Calculated properties

[PBEsol] Co₅Ir in P4/mmm: D(E) averaged from about 0.2 eV below to about 0.2 eV above EF = 1.302 states/eV per atom, near-EF spin polarization = -39.59 %, maximum local spin moment = 1.660 μ_B
[PBEsol+D3(BJ)] ordered Mg₀.₂₅Zn₀.₇₅Se₀.₂₅Te₀.₇₅ in P3m1 (remark: doubtful: it includes the strain energy of another functional's geometry): enthalpy of formation = -0.45 eV atom⁻¹
[PBEsol] scandium phosphide in P6̄m2, uniaxial strain ε = -3% along [112̄0]: average volume per atom = 18.6 A^3/atom; vs measured: unstrained ScP (Fm-3m): volume 18.74 Å³/atom (diffraction)
[MS0] Hf₄NbMoSe₆Te₆ in P1: total magnetic moment per atom = 0.07 Bohr magnetons per atom
[PBEsol] Co2AgSn4 in R-3m: calculated electronic band gap = 0.00 eV
[r²SCAN+rVV10] ordered MgHf₀.₅Zr₀.₅RhGa in P4̄m2, P4̄m2 chemical order, 33% hetero-pairs: calculated electronic band gap = 0.00 eV
[rev-vdW-DF2+SOC] U₂Ir₂In in P4/mbm: D(E) averaged from about 0.2 eV below to about 0.2 eV above EF = 2.076 states/eV per atom, maximum local spin moment = 0.464 μ_B, largest magnitude of the atomic orbital moment μL = 0.825 μ_B
[HSE06+BSE] CHN5O3 in Cc, -2.4% uniaxial strain along [001]: exciton binding energy (lowest direct state) = 4.159 eV, energy of the first bright exciton = 3.039 eV
[r²SCAN] B1 tantalum carbide, uniaxial strain ε = +0.8% along [110]: D(E) averaged from about 0.2 eV below to about 0.2 eV above EF = 0.297 states/eV per atom, average electron speed at the Fermi level = 10.09 10⁵ m/s, ΔE vs. the undeformed cell = 1.182 meV per atom, uniaxial tensile stress (negative in compression) = 4.294 GPa
[LDA] HgInGa4Se8 in P-42m, +1% biaxial strain in the (001) plane, other dimensions held: calculated electronic band gap = 0.00 eV
[WC] Nb₂Co₃Cu in R3̄m, +1% equibiaxial strain in (101̄0): D(E) averaged from about 0.2 eV below to about 0.2 eV above EF = 1.403 states/eV per atom
[GFN1-xTB (tight binding)] NbWS₃Se in P3m1 (remark: doubtful: it relaxed to a cell whose proportions differ from the given one's by over 8%; without LO-TO splitting): top zone-centre optical mode = 412 1/cm